PtCu2Al (P-3m1) by r²SCAN -> volume 13 Å³ per atom
rock-salt TiC (Fm-3m) by GGA-PBEsol -> volume 10 Å³ per atom [expt.: volume = 10.13 Å³/atom (diffraction)]
fcc Cu, pressure: 6 GPa by GGA-PBE -> volume 12 Å³ per atom [expt.: Cu (Fm-3m) at ambient pressure: volume = 11.81 Å³/atom (diffraction)]
HfZr2NbN4 (I-4m2) by SevenNet-l3i5 (machine-learned potential) -> volume 12 Å³ per atom
LaCu2 (P6/mmm), pressure: 10 GPa by optB88-vdW -> volume 19 Å³ per atom [expt.: LaCu2 (P6/mmm) at ambient pressure: volume = 20.81 Å³/atom (diffraction)]
IrPtAg2 (P4/mmm) by PET-OMat-S (machine-learned potential) -> volume 16 Å³ per atom
ZrTa2B6 (R-3m) by PET-OMAD-S (machine-learned potential) -> volume 9 Å³ per atom
B1 RbCl by PET-OMAD-S (machine-learned potential) -> volume 35 Å³ per atom [expt.: volume = 35.60 Å³/atom (diffraction)]
TiNbCu2 (Pmmm) by vdW-DF2 -> volume 16 Å³ per atom
tetragonal PbTiO3 (P4mm) by r²SCAN -> volume 13 Å³ per atom [expt.: volume = 12.62 Å³/atom (298 K, diffraction)]
AlB2-type MgB2 (P6/mmm), -0.8% equibiaxial strain in (11-20) by r²SCAN -> volume 9 Å³ per atom [expt.: unstrained MgB2 (P6/mmm): volume = 9.68 Å³/atom (diffraction)]
AlPO4 (I-4) by PET-OMat-S (machine-learned potential) -> volume 16 Å³ per atom [expt.: AlPO4 (P3121): volume = 12.86 Å³/atom (diffraction)]
MgCN2 (R-3m), -1.2% equibiaxial strain in (0001) by BLYP -> volume 11 Å³ per atom
B3 BeSe by GFN1-xTB (tight binding) -> volume 17 Å³ per atom
InGaN2 (P3m1) by GGA-PBEsol -> volume 13 Å³ per atom
IrAl3 (P63/mmc), -1.5% equibiaxial strain in (0001) by r²SCAN+SOC -> volume 15 Å³ per atom